First-principles data

We ran PBE on the (10-10) surface of SnAuY [#186] (d<sub>slab</sub> = 8.2 Å) and found that its E<sub>vac</sub> − E<sub>F</sub> is 4.48 eV.
We ran PBE on the (0001) surface of GaRu<sub>3</sub> [#194] (d<sub>slab</sub> = 6.5 Å) and found that its E<sub>vac</sub> − E<sub>F</sub> is 4.78 eV.
We ran RPBE on the (010) surface of NiFeB<sub>2</sub> [#38] (d<sub>slab</sub> = 4.3 Å) and found that its E<sub>vac</sub> − E<sub>F</sub> is 4.32 eV.
We ran LDA on a (0001) film of Ag2In3 (about 12 Å thick, with Al for the outermost In) and found that its E<sub>vac</sub> − E<sub>F</sub> is 4.51 eV.
We ran PBEsol on a slab model of the (111) surface of Ru (thickness: approx. 11 Å) and found that its E<sub>vac</sub> − E<sub>F</sub> is 5.05 eV.
When BiCe2O2(101) [I4/mmm] (t_film = 7.6 Å) is calculated with PBEsol, the E<sub>vac</sub> − E<sub>F</sub> is 2.11 eV.
When a two-dimensional crystal of SnHfTeSSe<sub>2</sub> is calculated with HSEsol (remark: doubtful: the step to a band edge, which was taken from another method's bands, may not hold here), the E<sub>vac</sub> − E<sub>F</sub> is 5.70 eV.
We ran PBEsol on the (100) surface of CoNi2Al3 [Cmmm] (8.1 Å film) and found that its E<sub>vac</sub> − E<sub>F</sub> is 4.86 eV.
We ran rev-vdW-DF2 on a two-dimensional crystal of SnTaS<sub>4</sub> [#10] (1L) and found that its E<sub>vac</sub> − E<sub>F</sub> is 5.76 eV.
When the (010) surface of ordered BaGe<sub>0.5</sub>Si<sub>0.5</sub> [#38] (d<sub>slab</sub> = 5.0 Å) is calculated with AM05, the E<sub>vac</sub> − E<sub>F</sub> is 0.13 eV.
We ran optB88-vdW on the (10-10) surface of VInC<sub>2</sub> [#186] (d<sub>slab</sub> = 11.8 Å) and found that its E<sub>vac</sub> − E<sub>F</sub> is 4.92 eV.
We ran LDA on the (001) surface of Al<sub>6</sub>Co [#71] (d<sub>slab</sub> = 9.8 Å) and found that its E<sub>vac</sub> − E<sub>F</sub> is 4.08 eV.
When As substituting for Se (next to 1 Bi and 2 Sb) in a sheet of BiSbSe2Te (1 in 8) is calculated with PBE+D3(BJ) (remark: doubtful), the E<sub>vac</sub> − E<sub>F</sub> is 5.51 eV.
When a two-dimensional crystal of YKF<sub>2</sub>I<sub>2</sub> [#160] (2 ML) is calculated with r²SCAN (remark: doubtful), the E<sub>vac</sub> − E<sub>F</sub> is 6.70 eV.
We ran HSE06 on the (0001) surface of trigonal Te [#152] (d<sub>slab</sub> = 17.9 Å) and found that its E<sub>vac</sub> − E<sub>F</sub> is 5.16 eV. When Te (P3121) is measured, the work function is 4.72 eV.
When the (111) surface of L12 Pd<sub>3</sub>Sc (d<sub>slab</sub> = 6.8 Å) is calculated with PBEsol, the E<sub>vac</sub> − E<sub>F</sub> is 4.59 eV.
We ran revPBE on the (100) surface of RhTe<sub>2</sub> [#58] (d<sub>slab</sub> = 5.4 Å) and found that its E<sub>vac</sub> − E<sub>F</sub> is 4.44 eV.
When the (100) surface of NiCoSi<sub>4</sub> [#59] (d<sub>slab</sub> = 5.6 Å) is calculated with LDA, the E<sub>vac</sub> − E<sub>F</sub> is 4.97 eV.
When the (100) surface of Si<sub>2</sub>CGe [#31] (d<sub>slab</sub> = 4.9 Å) is calculated with PBEsol, the E<sub>vac</sub> − E<sub>F</sub> is 5.02 eV.
We ran PBE on the (11-20) surface of Al<sub>3</sub>N<sub>2</sub>As [#156] (d<sub>slab</sub> = 9.8 Å) and found that its E<sub>vac</sub> − E<sub>F</sub> is 3.75 eV.
When the (111) surface of fcc Al (d<sub>slab</sub> = 7.0 Å) is calculated with PBE, the E<sub>vac</sub> − E<sub>F</sub> is 3.87 eV. Measurements on it find a work function of 4.25 eV (fcc, (111) face).
We ran PBE+D3(BJ) on a two-dimensional crystal of ordered PtS<sub>0.5</sub>Te<sub>0.5</sub> [#160] (1L) (remark: doubtful) and found that its E<sub>vac</sub> − E<sub>F</sub> is 4.52 eV.
When a slab model of the (110) surface of CoSi<sub>2</sub> (about 10 Å thick, with tungsten in place of the outermost cobalt) is calculated with PBEsol, the E<sub>vac</sub> − E<sub>F</sub> is 4.91 eV.
When the (010) surface of RhCo2 [Immm] (5.4 Å film) is calculated with PBE, the E<sub>vac</sub> − E<sub>F</sub> is 4.67 eV.
We ran PBEsol on the (110) surface of RuCo [#123] (d<sub>slab</sub> = 10.8 Å) and found that its E<sub>vac</sub> − E<sub>F</sub> is 5.02 eV.
When the (10-10) surface of Sc<sub>2</sub>LuN<sub>3</sub> [#164] (d<sub>slab</sub> = 11.2 Å) is calculated with PBEsol, the E<sub>vac</sub> − E<sub>F</sub> is 3.62 eV.
We ran rVV10 on a two-dimensional crystal of Mn<sub>2</sub>SbPSe<sub>6</sub> [#146] (1L) (remark: doubtful) and found that its E<sub>vac</sub> − E<sub>F</sub> is 4.65 eV.
When the (001) surface of cubic ZrN (d<sub>slab</sub> = 11.5 Å) is calculated with LDA, the E<sub>vac</sub> − E<sub>F</sub> is 2.57 eV. Experimentally, ZrN (Fm-3m) has a work function of 3.9 eV.
When the (001) surface of Ru2Sb2TeS [P21] (12.0 Å film) is calculated with PBE, the E<sub>vac</sub> − E<sub>F</sub> is 4.05 eV.
When the (11-20) surface of ordered Ta<sub>0.5</sub>Nb<sub>0.5</sub>C [#166] (d<sub>slab</sub> = 4.7 Å) is calculated with r²SCAN, the E<sub>vac</sub> − E<sub>F</sub> is 4.04 eV.
We ran BLYP on a (001) film of FeCoNi (about 12 Å thick (on the ordered crystal's own axes)) and found that its E<sub>vac</sub> − E<sub>F</sub> is 4.41 eV.
We ran PBE on the (100) surface of Ni<sub>3</sub>Ru [#59] (d<sub>slab</sub> = 8.2 Å) and found that its E<sub>vac</sub> − E<sub>F</sub> is 5.14 eV.